First-principles data

r²SCAN run on bismuth niobate (BiNbO4) in I41/a, #88 finished: cell volume per atom = 13.4 Å³ per atom; vs observed: BiNbO4 (P-1): volume 13.55 Å³/atom (diffraction)
r²SCAN run on intermetallic Hf2Ni3PdAl2 in P-4m2, #115 finished: shortest Hf–Ni bond length = 2.62 Å, shortest Ni–Al bond length = 2.64 Å, shortest Pd–Al bond length = 2.67 Å
r²SCAN run on C14H12N2O2 in Pc, #7 finished: r²SCAN energy gap without spin-orbit interaction = 2.28 eV
r²SCAN run on YCu3Si2 (yttrium copper silicide) in C2/m, #12 finished: width of the photon-energy range with hyperbolic dispersion = 0.00 eV, ⟨ε2^inter⟩ (800–2500 nm) = 34
r²SCAN run on intermetallic Y3ZnGa3Sn2 in P-62m, #189 finished: electric field gradient (EFG) Vzz at gallium nuclei = -3.96 ×10²¹ V/m², Ga quadrupolar asymmetry parameter ηQ = 0.93, unsigned quadrupole coupling constant (QCC) of Ga = 16.4 MHz, highest Ga NQR frequency = 9.28 MHz, electric field gradient (EFG) Vzz at tin nuclei = -15.8 ×10²¹ V/m², Sn quadrupolar asymmetry parameter ηQ = 0.00
HSE06 run on Hf(CN2)2 in Pbcn finished: calculated lowest direct bandgap = 3.86 eV, calculated band-gap energy (incl. SOC) = 3.86 eV, calculated Eg^dir (with SOC) = 3.86 eV
r²SCAN+U+rVV10 shifted to the HSE06 gap run on MnGa2I6Cl2 in C2/m finished: index of refraction at 589 nm almost perpendicular to the ab-plane = 2.02, refractive index at 589 nm for light polarized along b = 2.14, n (λ = 589 nm, E at 10° to a) = 2.18
r²SCAN run on intermetallic Ni2RhPt in I4/mmm, #139 finished: mean Bader effective charge QB of Ni = 0.32 e, mean Bader effective charge QB of Rh = -0.09 e, mean Bader effective charge QB of Pt = -0.56 e
r²SCAN+rVV10 run on Ca6GaSb2 (calcium gallium antimonide) in P-62m, #189, Mössbauer signal from 121Sb nuclei finished: Sb isomer shift δ (vs. InSb) = 1.46 mm/s, Sb quadrupole coupling constant = -1.52 mm/s, electric field gradient (EFG) Vzz at antimony nuclei = 3.46 ×10²¹ V/m², Sb quadrupolar asymmetry parameter ηQ = 0.00
r²SCAN run on Mg2Pd2Au in C2/m finished: ⟨ε2^inter⟩ (800–2500 nm) = 26
r²SCAN run on intermetallic SrMgPt2Al in I-4m2, #119 finished: maximum ρλ over the transport axes = 14.5 ×10⁻¹⁶ Ω m²
r²SCAN run on Y5PtAu2 in Pbam finished: number of 4d electrons per yttrium atom in filled states = 2.1, Y 4d-band center vs. EF (occupied states) = -2.02 eV, number of 5d electrons per platinum atom in filled states = 8.9, Pt 5d-band center vs. EF (occupied states) = -3.94 eV, number of 5d electrons per gold atom in filled states = 9.5, Au 5d-band center vs. EF (occupied states) = -5.00 eV
r²SCAN run on V6Ga2P (vanadium gallium phosphide) in P-62m, #189 finished: Bader volume averaged over V sites = 11.9 Å^3, Bader volume averaged over Ga sites = 18.3 Å^3, Bader volume averaged over P sites = 16.4 Å^3
r²SCAN run on intermetallic ScNiPt4Ga2 in P4/mmm, #123 finished: ΔHf = -0.76 eV per atom
r²SCAN+U+rVV10 run on TlCo2SbCl8 in C2/m, #12 finished: hole effective mass along b = 3.5 m_0, effective mass of holes at an angle of 6° to [10−1] = 4.3 m_0, [101] hole mass = 14 m_0
r²SCAN shifted to the HSE06 gap run on GaGeO3 in P-31m, #162 finished: n(0) = 1.87, high-frequency dielectric constant = 3.50, 589 nm refractive index = 1.91, long-wavelength Δn = 0.040, Δn(589 nm) = 0.059, Abbe number Vd = 33